{"formula": "LiAsSe2", "sg": "Cc", "case": "(010) surface, 10.8 Å film", "xc": "HSE06+D3(BJ)", "ionization energy [eV]": 5.60}
{"formula": "AlTaO₄", "sg": "I-4m2, tetragonal", "case": "(1 0 0) surface, thickness t = 3.8 Å", "xc": "DFT (LDA)", "ionization energy [eV]": 8.01}
{"formula": "Ga3AsSb2", "sg": "P3m1", "case": "(11-20) surface, 4.2 Å film", "xc": "DFT-PBE", "ionization energy [eV]": 4.81}
{"formula": "KVSe2", "sg": "C2/c", "case": "(001) surface, 5.2 Å film", "xc": "DFT-PBEsol", "ionization energy [eV]": 3.96}
{"formula": "ordered Hg₀.₅Zn₀.₅S", "sg": "P3m1, trigonal", "case": "(11-20) surface, thickness t = 5.9 Å", "xc": "HSE06@PBE", "ionization energy [eV]": 6.65}
{"formula": "wurtzite SiGe", "sg": "P63mc", "case": "(11-20) surface, 5.8 Å film, hydrogen-capped", "xc": "DFT-PBEsol", "ionization energy [eV]": 5.07}
{"formula": "Ga₂AlAsSb₂", "sg": "Imm2, orthorhombic", "case": "(1 0 0) surface, thickness t = 4.3 Å", "xc": "WC", "ionization energy [eV]": 4.83}
{"formula": "Cd₃Se₂Te", "sg": "P3m1, trigonal", "case": "(11-20) surface, thickness t = 4.5 Å", "xc": "DFT (LDA)", "ionization energy [eV]": 5.83}
{"formula": "GeBiSbTe₄", "sg": "R3m, rhombohedral", "case": "two-dimensional crystal, layer count 1", "xc": "rVV10", "remark": "doubtful", "ionization energy [eV]": 4.70}
{"formula": "tiemannite (HgSe)", "case": "(1 1 0) surface, thickness t = 6.7 Å", "xc": "DFT-PBEsol", "ionization energy [eV]": 5.38, "experimental value": "HgSe (F-43m): ionisation energy = 5.8 eV (photoelectric threshold)"}
{"formula": "CsSrBr₃", "sg": "Pnma, orthorhombic", "case": "(1 0 0) surface, thickness t = 8.4 Å", "xc": "revPBE+D3(BJ)", "ionization energy [eV]": 6.46}
{"formula": "GeAs", "case": "two-dimensional crystal", "xc": "DFT-r2SCAN", "ionization energy [eV]": 5.50}
{"formula": "wurtzite CdTe", "sg": "P63mc", "case": "(10-10) surface, 4.0 Å film", "xc": "PW91", "ionization energy [eV]": 5.36, "experimental value": "CdTe (phase not stated): ionisation energy = 5.78 eV (photothreshold)"}
{"formula": "GaBN2", "sg": "P3m1", "case": "(11-20) surface, 8.6 Å film", "xc": "r2SCAN+rVV10", "ionization energy [eV]": 5.39}
{"formula": "ilmenite-type MgGeO₃", "sg": "R-3, rhombohedral", "case": "(0001) surface, thickness t = 18.6 Å", "xc": "DFT-r2SCAN", "ionization energy [eV]": 5.84}
{"formula": "chalcopyrite AgGaS2", "sg": "I-42d", "case": "(110) surface, 10.0 Å film", "xc": "PBE+D3(BJ)", "ionization energy [eV]": 5.97}
{"formula": "ordered In₀.₅Ga₀.₅S₀.₂₅Se₀.₇₅", "sg": "Cm, monoclinic", "case": "two-dimensional crystal, layer count 1", "xc": "PBE+D3(BJ)", "remark": "doubtful", "ionization energy [eV]": 6.19}
{"formula": "Ta₂O₅", "sg": "Cmmm, orthorhombic", "case": "(0 1 0) surface, thickness t = 19.7 Å", "xc": "revPBE", "ionization energy [eV]": 5.21}
{"formula": "Ba₂LaNbO₆", "sg": "C2/m, monoclinic", "case": "(0 1 0) surface, thickness t = 9.2 Å", "xc": "DFT-PBE", "ionization energy [eV]": 5.01}
{"formula": "BN", "sg": "P-6m2, hexagonal", "case": "two-dimensional crystal, layer count 1", "xc": "DFT-r2SCAN", "ionization energy [eV]": 6.03}
{"formula": "rhombohedral Bi2Te3", "sg": "R-3m", "case": "sheet, 1 layer", "xc": "HSE06@PBE", "ionization energy [eV]": 5.64, "experimental value": "Bi2Te3 (R-3m): ionisation energy = 5.3 eV (photoemission threshold)"}
{"formula": "In3Ga2As4Sb", "sg": "Imm2", "case": "(100) surface, 8.5 Å film", "xc": "DFT-PBEsol", "ionization energy [eV]": 4.73}
{"formula": "beta-Si₃N₄", "case": "(0001) surface, thickness t = 4.4 Å", "xc": "DFT-PBE", "ionization energy [eV]": 5.82}
{"formula": "ZrSnSSe₃", "sg": "Cm, monoclinic", "case": "two-dimensional crystal, 2 ML", "xc": "PBE+D3(BJ)", "remark": "doubtful", "ionization energy [eV]": 5.95}
{"formula": "WS₂", "case": "two-dimensional crystal", "xc": "DFT-PBEsol", "ionization energy [eV]": 5.73}
{"formula": "LaSi₂NbO₈", "sg": "I-4m2, tetragonal", "case": "(1 0 0) surface, thickness t = 10.3 Å", "xc": "DFT-r2SCAN", "ionization energy [eV]": 7.24}
{"formula": "3R-MoS₂", "case": "two-dimensional crystal, layer count 1", "xc": "PBE+D3(BJ)", "ionization energy [eV]": 5.89, "experimental value": "MoS2 (2H monolayer, P63/mmc): ionisation energy = 6.02 eV (monolayer, UPS)"}
{"formula": "alpha-MgH₂", "case": "(1 0 0) surface, thickness t = 9.0 Å", "xc": "DFT-PBE", "ionization energy [eV]": 6.10}
{"formula": "Al3P2As", "sg": "Imm2", "case": "(010) surface, 11.7 Å film", "xc": "DFT-PBEsol", "ionization energy [eV]": 5.52}
{"formula": "Bi3SbS6", "case": "sheet", "xc": "BLYP", "remark": "doubtful", "ionization energy [eV]": 5.27}
{"formula": "ZnS", "case": "film with its surfaces parallel to the (10-10) planes, roughly 10 Å in thickness, outermost S sites occupied by Te", "xc": "HSE06@PBE", "ionization energy [eV]": 4.93}
{"formula": "SnO₂", "sg": "P3₂21, trigonal", "case": "(0001) surface, thickness t = 10.4 Å", "xc": "MS2", "ionization energy [eV]": 7.54, "experimental value": "SnO2 (P42/mnm): ionisation energy = 7.9 eV (valence band maximum relative to vacuum)"}